First-principles data

| Compound | Symmetry | Case | measured | Method | Remark | Result |
|---|---|---|---|---|---|---|
| YbVO4 | I41/amd | (110) surface, 7.4 Å film | - | DFT (PBEsol) | - | net magnetic moment 0.17 μB/atom |
| Mg2BiVO6 | Cmcm | S substituting for O (4-fold site), 1 in 24 | - | DSH | - | calculated widest gap near the Fermi level 5.274 eV; calculated gap between filled and empty levels 5.274 eV |
| Ca2Sr6NiPd | Amm2 | - | - | r2SCAN meta-GGA | doubtful: it includes the strain energy of another functional's geometry | formation energy -0.12 eV/atom |
| SrCuBi | R3m | - | - | HSE06 hybrid DFT | - | density of states within about 0.2 eV of the Fermi level 0.066 states/eV per atom |
| VRuCoGa | F-43m | (110) surface, 6.2 Å film | - | WC | doubtful: it includes the strain energy of another functional's geometry | surface energy 2.35 J/m2 |
| V5Cr4Ni | P4/mmm | - | - | vdW-DF3-opt2 | - | density of states within about 0.2 eV of the Fermi level 1.052 states/eV per atom |
| CsTeSe3(001) surface | P21/c | film 13.1 angstroms in thickness | - | PET-OMAD-S (machine-learned potential) | - | surface energy 0.14 J/m2 |
| CaCd2P2 | P-3m1 | - | a = 4.277, c = 7.031 Å (diffraction) | r2SCAN meta-GGA | - | lattice constant a 4.291 Å; lattice constant c 7.047 Å |
| Al4Se5S | Cm | - | - | r2SCAN+D3(BJ) | - | volume 22.2 Å³/atom |
| Cs3ClBr2 | P-3m1 | neutral Cs vacancy defect (next to 3 Br and 3 Cl), 24-atom host supercell | - | HSE06 hybrid DFT | - | net spin moment of the cell 1 μB; largest spin moment on one atom 0.224 μB |
| CaOCl | C2/m | - | - | rev-vdW-DF2 | - | volume 19.4 Å³/atom |
| Sn2Ge2SSe7 | P1 | Cl substituting for Se (site 6 of 7), 1 in 14 | - | r2SCAN+D3(BJ) | - | substitution energy -0.97 eV |
| Pt4CuSn | C2/m | (100) surface, 6.6 Å film | - | HSE06 hybrid DFT | doubtful: it includes the strain energy of another functional's geometry | surface energy 1.46 J/m2 |
| Ca2PtO4(100) surface | Pbam | film 11.4 angstroms in thickness | - | HISS+SOC | doubtful: it includes the strain energy of another functional's geometry | surface energy 2.09 J/m2 |
| BaRhPtIn2 | P4/nmm | - | - | DFT (PBEsol) | - | bulk modulus 86 GPa |
| Na2HSI | P21/m | - | - | HSE06 hybrid DFT | - | calculated widest gap near the Fermi level 4.539 eV; calculated gap between filled and empty levels 4.539 eV |